HSE06 predicts that tetragonal CaMo2O4 in I-4m2 has a largest atomic magnetic moment of 1.45 μB and a volume magnetization μ_0M of 0.00 T. r²SCAN+U gives orthorhombic PdCr2O6 in Pnnm a largest atomic magnetic moment of 1.75 μB, a volume magnetization μ_0M of 0.00 T and a ferromagnetic stabilization energy relative to the lowest competing magnetic order of -3 meV per magnetic atom. HSE06 predicts that triclinic Mn2Fe3Cr(PO4)6 in P1 has a largest atomic magnetic moment of 3.99 μB, a volume magnetization μ_0M of 0.05 T and a ferromagnetic stabilization energy relative to the lowest competing magnetic order of -9 meV per magnetic atom. r²SCAN gives trigonal GdMg5Sb4 in P-3m1 a largest atomic magnetic moment of 7.21 μB, a volume magnetization μ_0M of 0.32 T, an absolute DOS spin polarization at E_F of 13 % and a ferromagnetic stabilization energy relative to the lowest competing magnetic order of 9 meV per magnetic atom. HSE06 predicts that LaCrTeO6 in P-31c has a largest atomic magnetic moment of 2.45 μB, a volume magnetization μ_0M of 0.00 T and a ferromagnetic stabilization energy relative to the lowest competing magnetic order of -4 meV per magnetic atom. r²SCAN predicts that YFe2Al in Pmma (remark: the magnetic order is undecided) has a largest atomic magnetic moment of 2.50 μB, a volume magnetization μ_0M of 0.71 T, an absolute DOS spin polarization at E_F of 9 % and a ferromagnetic stabilization energy relative to the lowest competing magnetic order of 3 meV per magnetic atom. r²SCAN gives SrLaNiRuO6 in Pc a largest atomic magnetic moment of 1.62 μB, a volume magnetization μ_0M of 0.00 T and a ferromagnetic stabilization energy relative to the lowest competing magnetic order of -22 meV per magnetic atom. r²SCAN predicts that SrLaMnSbO6 in Pc has a largest atomic magnetic moment of 4.14 μB, a volume magnetization μ_0M of 0.00 T and a ferromagnetic stabilization energy relative to the lowest competing magnetic order of -24 meV per magnetic atom. r²SCAN gives tetragonal Ni6SnTe2 in I-4m2 (remark: the magnetic order is undecided) a largest atomic magnetic moment of 0.07 μB, a volume magnetization μ_0M of 0.02 T, an absolute DOS spin polarization at E_F of 1 % and a ferromagnetic stabilization energy relative to the lowest competing magnetic order of 0.0 meV per magnetic atom. r²SCAN predicts that cubic MnCu2Ag in Fm-3m has a largest atomic magnetic moment of 4.05 μB, a volume magnetization μ_0M of 0.00 T, an absolute DOS spin polarization at E_F of 0.00 % and a ferromagnetic stabilization energy relative to the lowest competing magnetic order of -17 meV per magnetic atom. r²SCAN predicts that monoclinic SrFe2Ge2 in C2/m has a largest atomic magnetic moment of 2.77 μB, a volume magnetization μ_0M of 0.00 T, an absolute DOS spin polarization at E_F of 0.00 % and a ferromagnetic stabilization energy relative to the lowest competing magnetic order of -56.3 meV per magnetic atom. r²SCAN gives triclinic Li4Ni5O10 in P-1 a largest atomic magnetic moment of 1.61 μB, a volume magnetization μ_0M of 0.00 T and a ferromagnetic stabilization energy relative to the lowest competing magnetic order of -5 meV per magnetic atom. r²SCAN gives Ti3VMo in R3m a largest atomic magnetic moment of 1.56 μB, a volume magnetization μ_0M of 0.00 T, an absolute DOS spin polarization at E_F of 0.00 % and a ferromagnetic stabilization energy relative to the lowest competing magnetic order of -5 meV per magnetic atom. revTPSS gives tetragonal LaMn2P2 in I4/mmm (remark: the magnetic order is undecided) a largest atomic magnetic moment of 1.67 μB, a volume magnetization μ_0M of 0.50 T, an absolute DOS spin polarization at E_F of 18 % and a ferromagnetic stabilization energy relative to the lowest competing magnetic order of 4 meV per magnetic atom. r²SCAN gives B2 NiZn (remark: the magnetic order is undecided) a largest atomic magnetic moment of 0.21 μB, a volume magnetization μ_0M of 0.10 T, an absolute DOS spin polarization at E_F of 11 % and a ferromagnetic stabilization energy relative to the lowest competing magnetic order of 4 meV per magnetic atom. r²SCAN gives trigonal V2Mn4Al3 in P-3m1 a largest atomic magnetic moment of 3.28 μB, a volume magnetization μ_0M of 0.00 T and an absolute DOS spin polarization at E_F of 0.00 %. r²SCAN+U predicts that quadruple perovskite YCu3Cr4O12 has a largest atomic magnetic moment of 1.93 μB, a volume magnetization μ_0M of 0.37 T, an absolute DOS spin polarization at E_F of 100 % and a ferromagnetic stabilization energy relative to the lowest competing magnetic order of -84 meV per magnetic atom. r²SCAN gives orthorhombic Mn9Fe4Ga11 in Cmmm (remark: the magnetic order is undecided) a largest atomic magnetic moment of 3.83 μB, a volume magnetization μ_0M of 0.13 T, an absolute DOS spin polarization at E_F of 3 % and a ferromagnetic stabilization energy relative to the lowest competing magnetic order of -14 meV per magnetic atom. r²SCAN predicts that monoclinic CaTb3Mn4O12 in Pm (remark: 4f moments left out) has a largest atomic magnetic moment of 3.19 μB, a volume magnetization μ_0M of 0.80 T, an absolute DOS spin polarization at E_F of 100 % and a ferromagnetic stabilization energy relative to the lowest competing magnetic order of 21 meV per magnetic atom. r²SCAN+U gives Fe2WO6 in P42/mnm a largest atomic magnetic moment of 3.99 μB, a volume magnetization μ_0M of 0.00 T and a ferromagnetic stabilization energy relative to the lowest competing magnetic order of -96 meV per magnetic atom. HSE06 gives double perovskite NaLa2OsO6 a largest atomic magnetic moment of 1.43 μB, a volume magnetization μ_0M of 0.00 T and a ferromagnetic stabilization energy relative to the lowest competing magnetic order of -6 meV per magnetic atom. r²SCAN+U+rVV10 predicts that triclinic Co2P3O10 in P-1 has a largest atomic magnetic moment of 2.91 μB, a volume magnetization μ_0M of 0.00 T and a ferromagnetic stabilization energy relative to the lowest competing magnetic order of -13 meV per magnetic atom. r²SCAN gives orthorhombic Hf3Co4Si4 in Immm a largest atomic magnetic moment of 0.56 μB, a volume magnetization μ_0M of 0.15 T, an absolute DOS spin polarization at E_F of 1 % and a ferromagnetic stabilization energy relative to the lowest competing magnetic order of 6 meV per magnetic atom. r²SCAN+U+rVV10 predicts that monoclinic CuAs2O6 in C2/m has a largest atomic magnetic moment of 0.78 μB, a volume magnetization μ_0M of 0.00 T and a ferromagnetic stabilization energy relative to the lowest competing magnetic order of -7 meV per magnetic atom. r²SCAN+U predicts that Li4Ni3Mn3O12 in P-1 (remark: the magnetic order is undecided) has a largest atomic magnetic moment of 2.65 μB, a volume magnetization μ_0M of 0.51 T and a ferromagnetic stabilization energy relative to the lowest competing magnetic order of -4.8 meV per magnetic atom. r²SCAN+U predicts that monoclinic CoF3 in C2/c has a largest atomic magnetic moment of 3.11 μB, a volume magnetization μ_0M of 0.00 T and a ferromagnetic stabilization energy relative to the lowest competing magnetic order of -130 meV per magnetic atom. When CoF3 (R-3c) is measured, the ordered moment is 4.4 μB (for Co, 4.2 K). r²SCAN predicts that C15 ZrFe2 has a largest atomic magnetic moment of 2.51 μB, a volume magnetization μ_0M of 0.93 T, an absolute DOS spin polarization at E_F of 11 % and a ferromagnetic stabilization energy relative to the lowest competing magnetic order of 151 meV per magnetic atom. As measured, ZrFe2 (Fd-3m) has an ordered moment of 2.11 μB (for Fe, leaving out a diffuse negative magnetisation, at 4.2 K, by polarised neutron diffraction, on a single crystal) and a net moment of 1.05 μB/atom (at 4.2 K). r²SCAN gives triclinic Na2Mn3O7 in P-1 a largest atomic magnetic moment of 2.41 μB, a volume magnetization μ_0M of 0.00 T and a ferromagnetic stabilization energy relative to the lowest competing magnetic order of -13 meV per magnetic atom. r²SCAN predicts that rhombohedral Gd3InO6 in R-3 has a largest atomic magnetic moment of 6.85 μB, a volume magnetization μ_0M of 0.00 T and a ferromagnetic stabilization energy relative to the lowest competing magnetic order of -4 meV per magnetic atom. r²SCAN+U predicts that monoclinic K2Cu9CdV6O26 in Pm (remark: the magnetic order is undecided) has a largest atomic magnetic moment of 0.73 μB, a volume magnetization μ_0M of 0.02 T and a ferromagnetic stabilization energy relative to the lowest competing magnetic order of -8 meV per magnetic atom. r²SCAN gives tetragonal V5Mn4Os in P4/mmm a largest atomic magnetic moment of 2.72 μB, a volume magnetization μ_0M of 0.05 T and an absolute DOS spin polarization at E_F of 7 %. r²SCAN gives monoclinic TiVS3 in P21/m a largest atomic magnetic moment of 1.60 μB, a volume magnetization μ_0M of 0.00 T, an absolute DOS spin polarization at E_F of 0.00 % and a ferromagnetic stabilization energy relative to the lowest competing magnetic order of -14 meV per magnetic atom.